TiPtAl (P63/mmc): theory against experiment

Lattice constant c. Calculations give 5.44 Å with r²SCAN. In the lab it is 5.484 Å (single crystal, single-crystal X-ray diffraction).

Lattice constant a. Calculations give 4.407 Å with r²SCAN. In the lab it is 4.393 Å (single crystal, single-crystal X-ray diffraction).